Simulation summary

crystal  symmetry  system  functional  remark  volume [Å³/atom]  measured
In2GaP2Sb  P3m1, no. 156  -  PET-OMat-S (machine-learned potential)  -  27.7  -
BaSrBiBr  R-3m, no. 166  -  PET-MAD-S 1.6 (machine-learned potential)  -  42.3  -
LiS8  C2/m  -  r2SCAN+D3(BJ)  -  20.6  -
germanium monosulfide (GeS)  R-3m, no. 166  -  rVV10  -  22.7  GeS (Pnma): volume = 20.48 Å³/atom (diffraction)
Ca2ScWO6  C2/m, no. 12  -  HSE12+SOC  -  12.1  -
ScNb2Mn3  P4/mmm, no. 123  at 2 GPa  HSE  doubtful: the run may have ended in a false, metastable or unconverged electronic or spin state  15.6  -
Sc5YN6  P2/m, no. 10  -  r²SCAN  -  12.0  -
AlB2N2P  I-4m2, no. 119  +1.5% uniaxial strain along [110]  GGA-PBEsol  -  9.4  -